* Co (cobalt metal) in Fm-3m: DFT-PBE V/N 11 Å³ per atom; vs experimental value: volume = 11.13 Å³/atom (291 K, diffraction)
* wurtzite magnesium telluride in P63mc, uniaxial [0001] strain of +0.8%: MACE-MPA-0 (machine-learned potential) V/N 35 Å³ per atom; vs experimental value: unstrained MgTe (P63mc): volume = 33.00 Å³/atom (diffraction)